1. NaYMnWO6 [P21]: r2SCAN rigidity modulus 61 GPa, Young's modulus of elasticity 159 GPa
2. Ru<sub>4</sub>Al<sub>3</sub>Ge [Pmmm]: r2SCAN density ρ 8.72 g/cm^3, energy above the lowest-energy combination of other phases 1 meV atom⁻¹, cohesion energy 5.61 eV per atom, N(E<sub>F</sub>) 0.67 per eV per atom
3. Ni<sub>4</sub>ZnAl<sub>3</sub> (112) surface [Pmmm], spin-restricted: r2SCAN E<sub>surf</sub> 1.76 J m⁻²
4. K<sub>2</sub>BaTa<sub>2</sub>O<sub>7</sub> [I4/mmm]: the RPA on formation and cohesion (on r²SCAN's orbitals) RPA formation energy -2.971 eV per atom
5. MgHgGe2As4 [I-4]: G₀W₀@r²SCAN (with r²SCAN's spin-orbit coupling added) minimum vertical band gap from one-shot GW with spin-orbit coupling 0.64 eV, calculated E<sub>g</sub>,dir − E<sub>g</sub> (G0W0+SOC) 0.00 eV
6. Ti6VO12 [P1]: r²SCAN+U net magnetic moment μ 0.26 μB per atom
7. Tl<sub>2</sub>GeS<sub>3</sub> [P-1]: a photovoltaic cell's simulation (drift-diffusion, with HSE06's gap and AMSET on r²SCAN's bands) optical-to-electrical conversion efficiency under 520 nm laser irradiation 15.1 %, fill factor under 520 nm laser illumination 51 %, short-circuit responsivity under a 520 nm laser 193 mA/W, open-circuit voltage under 520 nm laser illumination 1.52 V
8. KInSe<sub>2</sub> [I4/mcm]: r²SCAN+rVV10 density ρ 4.64 g/cm^3, energy above the lowest-energy combination of other phases -85 meV atom⁻¹, cohesion energy 3.34 eV per atom
9. PdCrTiO<sub>6</sub> [P4<sub>2</sub>nm]: r2SCAN formation enthalpy -1.97 eV per atom
10. TaNi2Te2 [Pnma]: r²SCAN+rVV10 bulk modulus K 54 GPa
11. ScTe [Fm-3m]: r2SCAN cell volume per atom 25.5 Å3/atom [measured: ScTe (P63/mmc): volume 24.71 Å³/atom (293 K, diffraction)]
12. Pb<sub>2</sub>Ti<sub>4</sub>O<sub>9</sub>F<sub>2</sub> (201) surface [C2/m]: r²SCAN+rVV10 E<sub>surf</sub> 0.84 J m⁻²
13. Sr6ZrO8 [Fm-3m]: the RPA on formation and cohesion (on r²SCAN's orbitals) (remark: from hcp Zr) RPA formation energy -3.20 eV per atom
14. LiSrP [P6<sub>3</sub>/mmc]: HSE06 calculated minimum direct energy gap 2.17 eV
15. MgCdZn<sub>2</sub>Te<sub>4</sub> (102) surface [I-42m]: r²SCAN+rVV10 VBM depth below vacuum 5.61 eV
16. K2NaGaP2 [Ibam]: the RPA on formation and cohesion (on r²SCAN's orbitals) RPA formation energy -0.59 eV per atom